Calculated properties

Calculations on Ru2PtCuAl2 (P4/mmm) with PBEsol yield a calculated band gap of 0.00 eV.
Calculations on tetragonal CsRbPdH<sub>4</sub> (No. 119) with HSE06 yield a calculated band gap of 3.70 eV.
Calculations on a 2D form of monoclinic ScIBr (No. 11) (3-layer) with HSE06+D3(BJ) yield a calculated band gap of 0.00 eV.
With HSE06+D3(BJ), we obtain for monoclinic SiTeS (No. 5) a calculated band gap of 1.59 eV.
Calculations on monoclinic Hf<sub>2</sub>Zr<sub>2</sub>Zn<sub>2</sub>In<sub>5</sub> (No. 6) with HSE06 yield a calculated band gap of 0.00 eV.
With HSE06, we obtain for a (11-20) slab of Ni<sub>2</sub>Ga<sub>2</sub>Al (slab thickness of about 8 Å, indexed in the ordered cell, Al atoms nearest the surface replaced with In) a calculated band gap of 0.00 eV.
In the lab, MoSSe (Janus 1H monolayer, P3m1) shows an optical gap of 1.75 eV (monolayer, 77 K, photoluminescence). Calculations on orthorhombic MoSSe (No. 51) with r²SCAN+rVV10 yield a calculated band gap of 0.99 eV.
Calculations on monoclinic K<sub>2</sub>PdSSe (No. 8) with LDA yield a calculated band gap of 0.76 eV.